Simulation summary

With r²SCAN, we obtain for LiNb8O10 (space group Pmmm) (remark: the magnetic order is undecided) a maximum on-site magnetic moment of 0.26 Bohr magnetons, a magnetization of 0.00 T, a magnitude of the spin polarisation of the Fermi-level density of states of 0.00 % and an energetic preference for ferromagnetism over the lowest-lying alternative ordering of -3 meV per magnetic atom. Experimentally, LaGaO3 (perovskite, Pnma) has a density of 7.208 g/cm³ (from unit-cell volume). Calculations on LaGaO3 (space group P4/mbm) with r²SCAN yield a ρ of 7.25 g/cm³ and an atomization energy per atom of 6.00 eV atom⁻¹. With r²SCAN, we obtain for Na5YSb4Te10 (space group I41/a) a ρ of 5.17 g/cm³, an energy above the convex hull of competing phases of 8 meV/atom and an atomization energy per atom of 2.86 eV atom⁻¹. With r²SCAN, we obtain for the ThPd6Sn (311) surface (space group Fm-3m) a surface formation energy of 1.5 J m-2. With HSE06+D3, we obtain for K7AsS2 (space group P63/mmc) an average volume per atom of 33 Å³ per atom. As measured, LiReO4 (P-1) has a volume of 14.47 Å³/atom (diffraction). With r²SCAN, we obtain for LiReO4 (space group P3121) an average volume per atom of 17 Å³ per atom. Calculations on Sr3Ca3CuNi4O15 (space group P1) with r²SCAN (remark: the magnetic order is undecided) yield a magnetization M of 0.0 μ_B/atom. With r²SCAN, we obtain for Zr12Pb5C8 (space group P63/mmc) a ρ of 8.50 g/cm³, an energy above the convex hull of competing phases of 21 meV/atom, an atomization energy per atom of 6.57 eV atom⁻¹ and an electronic density of states at the Fermi level N(EF) of 0.27 per eV per atom. Calculations on Hf3AgTe (space group Cmcm) with r2SCAN+rVV10 yield a magnetization M of 0.0 μ_B/atom. Calculations on the Hf9Si8N16 (0001) surface (space group P-31m) with r²SCAN (remark: on the second side of (0001), O next to Si, H to N) yield a r2SCAN dissociative adsorption energy of H2O (adjacent fragments) of -0.87 eV. Calculations on HgZnSe2 (space group Pna21) with r2SCAN+rVV10 yield a ρ of 6.92 g/cm³, an energy above the convex hull of competing phases of 20 meV/atom and an atomization energy per atom of 2.48 eV atom⁻¹. Calculations on the (0001) surface of Pt3Ga2Te2 (space group R-3m) with GGA-PBEsol yield a surface formation energy of 0.3 J m-2. With r²SCAN, we obtain for ThIrAlH2 (space group P63/mmc) a ρ of 10.89 g/cm³, an atomization energy per atom of 5.00 eV atom⁻¹ and an electronic density of states at the Fermi level N(EF) of 0.492 per eV per atom. Calculations on MnSc14HfO24 (space group P-1) with r²SCAN (remark: the magnetic order is undecided) yield a magnetization M of 0.1 μ_B/atom. With r2SCAN+rVV10, we obtain for the (110) surface of PtTlSb (space group F-43m) a surface formation energy of 0.6 J m-2. With r²SCAN, we obtain for Hf2WSi2 (space group P4/mbm) a bulk modulus B0 of 192 GPa. Calculations on FeCo4Ga5 (space group P4/mmm) with r²SCAN yield a bulk modulus B0 of 162 GPa. With r²SCAN, we obtain for SnGe19Si12 (space group I-43m) a modulus of rigidity (G) of 60 GPa and a modulus of elasticity in tension of 143 GPa. With r²SCAN, we obtain for interstitial H in Lu3ZrC3 (space group I4132) a H–host binding energy for a single guest atom of 1.31 eV, an effective volume of one added hydrogen atom of -1.9 Å³ and a net spin moment change of the simulation cell after inserting one hydrogen atom of -0.97 Bohr magnetons. Calculations on a neutral Al vacancy in Al7Si4As7 (space group P3m1) (Al-rich) with r²SCAN yield an E_form of 3.2 eV. Calculations on HoNiGe3 (space group Cmmm) with r²SCAN yield a ρ of 8.32 g/cm³, an energy above the convex hull of competing phases of -14 meV/atom and an electronic density of states at the Fermi level N(EF) of 0.25 per eV per atom. Calculations on TlIn2GaO5 (space group Pnma) with r²SCAN yield a magnetization M of 0.0 μ_B/atom. Calculations on ScSbS3 (space group P21/m) with HSE yield a calculated smallest direct band-gap energy Eg,dir of 1.71 eV and a calculated energy gap including spin-orbit interaction of 1.31 eV. Calculations on the (112) surface of Y3Si4 (space group Cmcm) with r2SCAN+rVV10 yield a surface formation energy of 1.3 J m-2. With r²SCAN, we obtain for Pd4ZnIn3 (space group P4/mmm) (remark: +3.65 eV on another face) a carbon adsorption energy calculated with the r²SCAN functional of 3.95 eV. With r²SCAN, we obtain for Sr21Eu2O24 (space group P2/m) a bulk modulus B0 of 92 GPa. Calculations on RbIr4Al3Sb (space group P4/nmm) with r2SCAN+rVV10 yield an average volume per atom of 18 Å³ per atom. With HSE06+D3, we obtain for MgAl2Te2Se2 (space group R-3m) an average volume per atom of 26 Å³ per atom. Experiment gives SiO2 (amorphous) a mean surface energy of 0.26 J/m² (296 K, total surface energy (enthalpy), heat of solution). Calculations on the (113) surface of keatite (SiO2) (space group P43212) with r²SCAN (remark: may be polar) yield a surface formation energy of 1.9 J m-2. With r2SCAN+rVV10, we obtain for K2TlBiSe3 (space group P213) a heat of formation of -0.9 eV atom⁻¹. Calculations on NiTlBi2 (space group Pnma) with r²SCAN yield a calculated electronic band gap of 0.0 eV. Calculations on Li2O (space group Fm-3m) with r2SCAN+rVV10 yield a magnetization M of 0.0 μ_B/atom.